crystal, space group, system, method, result, observed
V2NAs, P63/mmc, -, PBEsol, density of states within about 0.2 eV of the Fermi level 0.721 states/eV per atom; shear modulus (Hill average) 103.9 GPa; Young's modulus (Hill average) 270.1 GPa; elastic constant C11 336.1 GPa; elastic constant C12 150.2 GPa; elastic constant C13 170.0 GPa, -
rock-salt ZrN, Fm-3m, -, PBEsol, "density of states within about 0.2 eV of the Fermi level 0.327 states/eV per atom; mean Fermi velocity 10.32 10⁵ m/s; Drude plasma energy (mean over directions) 8.894 eV; resistivity times mean free path, ρλ (mean over directions) 6.623 10⁻¹⁶ Ω m²", "ZrN (Fm-3m): plasma energy = 8.08 eV (film, Drude-Lorentz fit to a published dielectric function)"
Sn3SiGe4, Cm, at 2 GPa, r2SCAN-L, density of states within about 0.2 eV of the Fermi level 0.073 states/eV per atom, -
YRh3P, I4mm, -, mBEEF, density of states within about 0.2 eV of the Fermi level 0.518 states/eV per atom, -
V6MoW3, Amm2, -, HISS, density of states within about 0.2 eV of the Fermi level 0.755 states/eV per atom, -
Ni6GeSi2, P-6, -, AM05, density of states within about 0.2 eV of the Fermi level 0.341 states/eV per atom, -
In3GaSb4, R3m, -, r2SCAN, density of states within about 0.2 eV of the Fermi level 0.028 states/eV per atom, -
Ti2CoPb, F-43m, using the Ti2CoAl cell parameters, r2SCAN, density of states within about 0.2 eV of the Fermi level 0.213 states/eV per atom; mean Fermi velocity 2.320 10⁵ m/s; spin polarisation near the Fermi level 99.75 %; largest spin moment on one atom 1.547 μB, -
TiHfCAs, P-6m2, -, HSE06, density of states within about 0.2 eV of the Fermi level 0.483 states/eV per atom, -
C15b Laves phase CaMgNi4, -, -, OFR2, density of states within about 0.2 eV of the Fermi level 1.057 states/eV per atom, -
In5PSb4, R3m, "+3% biaxial strain in the (0001) plane, other dimensions held", BLYP, "density of states within about 0.2 eV of the Fermi level 0.098 states/eV per atom; energy relative to the unstrained cell 14.86 meV/atom; mean in-plane stress, positive in tension 1.968 GPa", -
YTiN2, R-3m, using the YHfN2 cell parameters, PBEsol, density of states within about 0.2 eV of the Fermi level 0.372 states/eV per atom; mean Fermi velocity 5.197 10⁵ m/s, -
HfAuAgZn, F-43m, -, WC, density of states within about 0.2 eV of the Fermi level 0.353 states/eV per atom; mean Fermi velocity 6.362 10⁵ m/s; elastic constant C12 148.7 GPa, -
HfNiGe, P6_3mc, -, PBEsol, density of states within about 0.2 eV of the Fermi level 0.248 states/eV per atom; shear modulus (Hill average) 93.20 GPa; Young's modulus (Hill average) 234.5 GPa; elastic constant C11 293.1 GPa; elastic constant C12 124.8 GPa; elastic constant C13 96.01 GPa, -
CaRuNiSi2, I-4m2, -, LAK, density of states within about 0.2 eV of the Fermi level 0.335 states/eV per atom, -
Hf5ZrGa2N2, Amm2, -, WC, density of states within about 0.2 eV of the Fermi level 0.508 states/eV per atom, -